DFT results

compound  space group  case  method  remark  result  expt.
Fr3Ag3Sb2  R-3m  Cd substituting for Ag, 1 in 12  r²SCAN  doubtful  substitution energy 0.65 eV  -
NaBe4As3  R-3m  neutral O interstitial, 32-atom cell  r²SCAN  -  max. displacement of host atoms 0.703 Å  -
Ti3AsSe3  P63/m  (0001) surface, 7.0 Å film  PET-OMat-S (machine-learned potential)  -  E_surf 0.80 J m-2  -
WSTe  -  free-standing 2D crystal  HISS  -  computed max. energy gap near E_F 1.893 eV; computed HOMO-LUMO gap 1.893 eV  -
EuIn2  Imma  -  HSE  -  volume per atom 29.2 Å3/atom  EuIn2 (P63/mmc): volume = 28.11 Å³/atom (diffraction)
K2HgGeSe4  I-42m  (100) surface plane, 4.0 Å thick film  HSE  -  ionization energy 5.83 eV  -
RbCrCl3  C2/c  Sb substituting for Cr (site 2 of 2), 1 in 8  DD-PBE0  not the ground state  computed max. energy gap near E_F 3.132 eV; computed HOMO-LUMO gap 3.132 eV; total magnetization of the cell 29 μ_B; maximum local spin moment 3.613 μ_B  -
Cd5SSe2Te2  Cm  (010) surface plane, 8.8 Å thick film  r²SCAN+D4  -  ionization energy 5.79 eV  -
CoPt2Ni2Si4  P3m1  (11-20) surface plane, 3.9 Å thick film  r²SCAN  -  E_surf 1.56 J m-2  -
ZrTiSn  P4/nmm  -  GGA-PBEsol  -  average DOS within approximately ±0.4 eV of the Fermi level 0.927 states/eV per atom  -
ScAuIn  P63/mmc  (10-10) surface plane, 12.4 Å thick film  r²SCAN+SOC  -  average DOS within approximately ±0.2 eV of the Fermi level 0.588 states/eV per atom  -
BaAg3In  I4mm  (100) surface plane, 5.0 Å thick film  r²SCAN  -  electron work function 3.25 eV  -
BaMnPtO6  P312  (11-20) surface plane, 7.7 Å thick film  PBEsol+SOC  doubtful: it includes the strain energy of another functional's geometry  E_surf 0.92 J m-2  -
ZrTi4Ir  C2/m  (100) surface plane, 12.1 Å thick film  PET-OMat-S (machine-learned potential)  -  E_surf 2.07 J m-2  -
BaAu2GaAl  P4/nmm  (100) surface plane, 6.9 Å thick film  MACE-MPA-0 (machine-learned potential)  -  E_surf 0.62 J m-2  -
Ti3VC2Sb2  P3m1  (11-20) surface plane, 4.8 Å thick film  DFT-LDA  -  electron work function 4.34 eV  -
Cs4Au2Cu2TeSe2S  P1  -  PET-OMAD-S (machine-learned potential)  -  Hill shear modulus 6.17 GPa; E_VRH 16.25 GPa; maximum zone-centre vibrational frequency of the computational cell 374.5 cm^-1; energy of mixing ΔE_mix (reference states: Cs2AuCuTeSe and Cs2AuCuSeS, both in space group Cm) 3.184 meV atom⁻¹; Poisson's ratio (Voigt–Reuss–Hill average) 0.316; polycrystalline longitudinal elastic wave velocity v_l 2.126 km/s  -
Li2SeI6  R-3  free-standing 2D crystal, layer number N = 1  DFT-LDA  -  computed minimum direct energy gap 1.792 eV  -
Hf4S7Se  Cm  free-standing 2D crystal, layer number N = 1  r²SCAN+D3(BJ)  doubtful  CBM effective mass 0.46 m0  -
V5Al  C2/m  -  GGA-PBEsol  -  average DOS within approximately ±0.4 eV of the Fermi level 1.075 states/eV per atom  -
Ba3Ti4O9  R-3m  Cs_Ba (12-fold site), 1-in-6 replacement  GAM  doubtful: it includes the strain energy of another functional's geometry  substitution energy 1.73 eV  -
LaRuGe  P4/nmm  (100) surface, 12.9 Å film  r²SCAN  -  mean nearest-neighbour distance 2.616 Å; height difference between the highest and lowest nuclei in the film 11.48 Å; minimum distance between any two atoms 2.466 Å  -
CuInS2  Pna21  (010) surface plane, 3.9 Å thick film  DFT-LDA  -  EA 3.96 eV  CuInS2 (chalcopyrite, I-42d): electron affinity = 4.04 eV
CsUO3Br  P21/m  -  HSE  -  computed band gap 3.61 eV  -